{"formula": "Ba2O6RuTa", "sg": "P4/mmm, no. 123", "xc": "r²SCAN", "density of states within about 0.2 eV of the Fermi level [states/eV per atom]": 0.185, "spin polarisation near the Fermi level [%]": -76.64, "largest spin moment on one atom [μB]": 0.848}
{"formula": "GeSc2Se2Te2", "case": "2D sheet", "xc": "LDA", "formation energy [eV per atom]": -1.05}
{"formula": "SSe3SnZr", "sg": "P3m1, no. 156", "case": "-1% biaxial strain in the (0001) plane", "xc": "PBE+D3(BJ)", "strain normal to the (0001) plane [%]": 0.567}
{"formula": "HfO8Si2Ti", "sg": "P2, no. 3", "xc": "r²SCAN", "formation energy [eV per atom]": -3.13}
{"formula": "Na4PtRuSb4", "sg": "C2/m, no. 12", "xc": "r²SCAN", "lattice constant a [Å]": 14.19, "lattice constant b [Å]": 6.243, "lattice constant c [Å]": 5.717, "density [g/cm³]": 5.747, "mean distance to the nearest neighbour [Å]": 2.835, "β of the conventional cell [°]": 93.23}
{"formula": "PdSe2 (palladium diselenide)", "sg": "P6_3/mmc, no. 194", "case": "at 3 GPa", "xc": "rSCAN", "remark": "doubtful: it includes the strain energy of another functional's geometry", "enthalpy relative to the octahedral (1T) structure [meV/atom]": 298.6}
{"formula": "N2TiW", "sg": "R-3m, no. 166", "xc": "r²SCAN+rVV10", "density of states within about 0.2 eV of the Fermi level [states/eV per atom]": 0.500, "mean Fermi velocity [10⁵ m/s]": 6.162}
{"formula": "Ba2CaO9Pb3", "sg": "P-3m1, no. 164", "xc": "SevenNet-0 (machine-learned potential)", "formation energy [eV per atom]": -1.65}
{"formula": "CoGe2Mn2Rh", "sg": "P-6m2, no. 187", "xc": "AM05", "formation energy [eV per atom]": -0.26}
{"formula": "GeMg2O6Sn", "sg": "R3, no. 146", "xc": "PET-OMat-S (machine-learned potential)", "remark": "without LO-TO splitting", "highest zone-center phonon frequency [cm⁻¹]": 664}
{"formula": "Zr2TiN3", "sg": "Immm", "xc": "PBEsol", "density of states within about 0.2 eV of the Fermi level [states/eV per atom]": 0.406}
{"formula": "CsSnI2Br perovskite", "sg": "P4/mmm", "case": "P4/mmm order", "xc": "r²SCAN", "volume [Å³ per atom]": 45.3}
{"formula": "ordered Sn0.5Si0.5O2", "sg": "Cmmm, no. 65", "case": "+1.6% biaxial strain in the (100) plane, other dimensions held", "xc": "rigid-ion Morse (force field)", "energy relative to the unstrained cell [meV/atom]": 8.599, "mean in-plane stress, positive in tension [GPa]": 8.204}
{"formula": "CePt2Si2", "sg": "P4/nmm, no. 129", "xc": "SCAN", "computed band gap [eV]": 0.00, "experimental value": "band gap 0 eV (CaBe2Ge2 type, a metal, no gap)"}
{"formula": "SbScSe2Te", "sg": "R3m, no. 160", "xc": "PBE+D3(BJ)", "bulk modulus [GPa]": 38}
{"formula": "NbTeF2", "sg": "P4/mmm", "case": "+2.4% biaxial strain in the (001) plane", "xc": "PBEsol", "strain normal to the (001) plane [%]": -0.369}
{"formula": "HfNiSi", "sg": "F-43m", "case": "-1.5% biaxial strain in the (001) plane", "xc": "PET-OMat-S (machine-learned potential)", "volume [Å³ per atom]": 15.7}
{"formula": "CoB (cobalt monoboride)", "sg": "Pnma, no. 62", "case": "-3.6% uniaxial strain along [100]", "xc": "PBEsol", "computed band gap [eV]": 0.00, "experimental value": "unstrained CoB (Pnma): band gap 0 eV (a metal, no gap)"}
{"formula": "CoSi2 (cobalt disilicide)", "sg": "P6/mmm, no. 191", "xc": "PBE", "density of states within about 0.2 eV of the Fermi level [states/eV per atom]": 1.012, "mean Fermi velocity [10⁵ m/s]": 3.553, "energy relative to the fluorite structure [meV/atom]": 773.6}
{"formula": "Ge2NiPd2Pt", "sg": "P-4m2, no. 115", "xc": "MACE-MPA-0 (machine-learned potential)", "lowest optical phonon at the zone centre (negative if imaginary) [cm⁻¹]": 72.55}
{"formula": "C3Ge3Pb4Sn2", "sg": "P3m1, no. 156", "xc": "PBE", "volume [Å³ per atom]": 24.0}
{"formula": "B4Nd2Ni5", "sg": "C2/m, no. 12", "xc": "PBE", "lattice constant a [Å]": 9.791, "lattice constant b [Å]": 5.100, "lattice constant c [Å]": 6.776, "β of the conventional cell [°]": 125.8, "experimental value": "a = 9.783, b = 5.097 Å (diffraction, on the paper's own axes)"}
{"formula": "WMoS2Se2", "sg": "P-6m2", "case": "+1% biaxial strain in the (0001) plane, other dimensions held", "xc": "r²SCAN+D3(BJ)-ATM", "energy relative to the unstrained cell [meV/atom]": 3.188, "mean in-plane stress, positive in tension [GPa]": 2.578}
{"formula": "rhombohedral double perovskite Ba2BiO6Ta", "case": "+1% uniaxial strain along [0001]", "xc": "optB88-vdW", "volume [Å³ per atom]": 16.2}